Computed values

## Y6SbO12 [R-3]
r2SCAN results
calculated E_g^SOC: 0.00 eV

## LiPb2Y [P4/mmm]
r2SCAN results
calculated E_g^SOC: 0.00 eV

## K2Po5 [C2/m]
HSE06 results
calculated E_g^SOC: 0.00 eV

## P3TlZn4 [R-3m]
HSE06 results
calculated E_g^SOC: 0.00 eV

## Pt5Rh4V4 [I4/m]
r2SCAN results
calculated E_g^SOC: 0.00 eV

## LaRu2Sb2 [P4/nmm]
r2SCAN results
calculated E_g^SOC: 0.00 eV

## Ni3Ir [Pmm2]
r2SCAN results
calculated E_g^SOC: 0.00 eV

## BaNiO5Y2 [Immm]
GW (G0W0@r2SCAN) results
calculated E_g^SOC: 3.15 eV
Z factor at the valence band edge: 0.70
quasiparticle residue at the bottom of the conduction band: 0.83
observed: band gap 2.3 eV (photoemission and inverse photoemission)